DFT results

HSE06 hybrid DFT run on rhombohedral IGZO (space group R3m, rhombohedral), (10-10)-plane biaxial strain: -0.5% finished: calculated band gap = 2.98 eV; vs experiment: unstrained InGaZnO4 (R-3m): band gap 3.27 eV (powder, optical gap)
DFT (PBEsol) run on cubic MgSc2Al (space group Fm-3m, cubic), in the unit cell of MgY2Al finished: calculated band gap = 0.00 eV